| Compound | Space group | Case | Theory | Remark | Workfunction [eV] | lab value |
|---|---|---|---|---|---|---|
| D023-Ga₃Zr | - | (100) surface plane, 4.0-Å-thick slab | PBE | - | 3.89 | - |
| RuRhAl2 | P4/mmm | (110) surface, 6.3 Å film | LDA | - | 5.00 | - |
| hexagonal RuMo | P6̄m2, hexagonal | (112̄0) surface plane, 6.8-Å-thick slab | r2SCAN+SOC | - | 4.13 | - |
| Rh (rhodium metal) | - | (110) thin film, around 13 angstroms thick, outermost rhodium swapped out for nickel | PBEsol | - | 4.79 | - |
| Y₂C (diyttrium carbide) | - | (112̄0) thin film, roughly 7 angstroms thick | HSE06 | doubtful: this k-mesh is coarse for a metal | 2.74 | - |
| rhombohedral AuPd | R3̄m, rhombohedral | (101̄0) surface plane, 6.5-Å-thick slab | PBEsol | - | 5.31 | - |
| hcp Sc | P63/mmc | (10-10) surface, 5.7 Å film | PBEsol | - | 3.50 | Sc (P63/mmc): work function = 3.5 eV |
| orthorhombic GaAgCa₂ | Amm2, orthorhombic | (010) surface plane, 6.1-Å-thick slab | PBE | - | 2.39 | - |
| TiMo | Cmmm | (100) surface, 9.5 Å film | PBE | - | 3.67 | - |
| CdAu₂Ca | - | (110) thin film, around 7 angstroms thick, outermost calcium swapped out for magnesium | optB86b-vdW | doubtful | 4.44 | - |
| 1T-PtSSe | - | two-dimensional (2D) nanosheet, number of layers: 3 | PBE+D3(BJ) | doubtful | 5.59 | - |
| trigonal In₃Ni₂ | P3̄m1, trigonal | (101̄0) surface plane, 7.5-Å-thick slab | r2SCAN | - | 4.38 | - |
| PbInTe₂ | - | (110) thin film, around 13 Å thick, {100} surface in the parent cubic setting, substitutional Ge on the outermost Pb sites | PBEsol | - | 4.55 | - |
| GeSSe | - | Ta dopant on a Ge site (next to 2 S and 4 Se) in a sheet, substituted fraction x = 1/16 | PBE | - | 5.66 | - |
| hexagonal SnCu₃ | P6₃/mmc, hexagonal | (0001) surface plane, 4.2-Å-thick slab | r2SCAN | doubtful: the k-mesh, or the interpolation on it, may be too coarse | 4.48 | - |
| NbC (niobium monocarbide) | - | (001) thin film, around 11 angstroms thick, outermost niobium swapped out for hafnium | PBEsol | doubtful | 3.33 | - |